We ran r2SCAN on W$_{2}$MoCrN$_{4}$ (space group P$\bar{3}$m1, no. 164) (uniaxial [0001] strain of -2%) (remark: doubtful) and found that its cell volume per atom is 9.5 Å³ per atom.

When As (R-3m) is measured, the volume is 21.30 Å³/atom (4 K, diffraction). When simple cubic arsenic is calculated with PBEsol, the cell volume per atom is 19.5 Å³ per atom.